Computed values

DFT (r2SCAN) run on K2UTcO6 (space group P-1) finished: mean atomic volume = 16 Å^3/atom
rev-vdW-DF2 run on PdTa2S6 (space group C2/m) finished: mean atomic volume = 18 Å^3/atom; vs lab value: volume 19.25 Å³/atom (diffraction)